According to r²SCAN, RuPd3Ge2Si2 in #99 (remark: doubtful: it includes the strain energy of another functional's geometry) has a ΔEf of -0.39 eV per atom.

According to MS-PBEl, Cu2BiMnSe4 in I-42m has a DOS within ~0.2 eV of EF of 0.322 states/eV per atom, a spin polarization near the Fermi level of 84.69 % and a maximum atom-resolved spin moment of 4.043 Bohr magnetons.

At the GAM level, Mn3Ir2PdNi6 in #25 shows a DOS within ~0.4 eV of EF of 1.020 states/eV per atom, a spin polarization near the Fermi level of -7.97 % and a maximum atom-resolved spin moment of 3.668 Bohr magnetons.

At the PET-OMAD-S (machine-learned potential) level, Cd4HgS4Te in #44 (remark: without LO-TO splitting) shows a highest phonon wavenumber at q = 0 (without LO–TO splitting) of 271 cm⁻¹.

At the rVV10 level, InSbS3 in #156 shows an average electron effective mass of 0.24 m_0.

According to r2SCAN+rVV10, C5FeSe5 in #15 ((100)-plane biaxial strain: +2%) has an atomic volume of 25.0 Å3/atom.

Experimentally, unstrained CsErCdTe3 (Cmcm) has a volume of 36.59 Å³/atom (293 K, diffraction). At the SevenNet-l3i5 (machine-learned potential) level, CsErCdTe3 in Cmcm (-0.75% uniaxial strain along [001]) shows an atomic volume of 38.8 Å3/atom.

According to GGA-PBEsol, MnCo2Pt4Ni in #10 has a magnetic moment of 1.11 μB per atom.

According to r²SCAN, La5P4Sb in #12 ((001)-plane biaxial strain: +1%) has a calculated Eg of 0.00 eV.

According to TASK, HfPtS4 in #1 (under 1.5 GPa) has an average electron effective mass of 0.79 m_0.

According to HSEsol, Ag8In3Sb in #160 has a calculated Eg of 0.00 eV.

According to GGA-PBEsol, NiAs-type MgTe in #194 (+1% [1-100] uniaxial strain, lateral dimensions fixed) has an average electron effective mass of 0.28 m_0.